{"compound": "U₃CaRb₄O₁₂", "space_group": "Im-3m", "method": "r²SCAN with spin–orbit coupling", "spin splitting ΔEVB [meV]": 0.00, "valence-band spin-splitting coefficient α [eV Å]": 0.00, "conduction-electron spin splitting [meV]": 0.00, "spin-splitting coefficient α for conduction electrons [eV Å]": 0.00}
{"compound": "K₂SeBr₆", "space_group": "Fm-3m", "experimental value": "bulk modulus 16.7 GPa (Brillouin scattering / ultrasonics)", "method": "r²SCAN+rVV10", "bulk modulus [GPa]": 19}
{"compound": "Y6BiSb2Se3", "space_group": "C2/m", "method": "r²SCAN+rVV10", "plasma frequency [eV]": 3.90, "rms Fermi velocity ⟨v_F²⟩^(1/2) [×10⁵ m/s]": 6.37, "resistivity–mean free path product (ρλ) [×10⁻¹⁶ Ω m²]": 21.4, "minimum plasma energy ħω_p [eV]": 3.71, "highest plasma frequency ωp in any direction [eV]": 4.17, "ρ × λ (best axis) [×10⁻¹⁶ Ω m²]": 19.2}
{"compound": "NiPrO₃ perovskite", "space_group": "Pnma", "method": "HSE06 hybrid DFT", "remark": "4f levels left out", "calculated band gap [eV]": 0.00}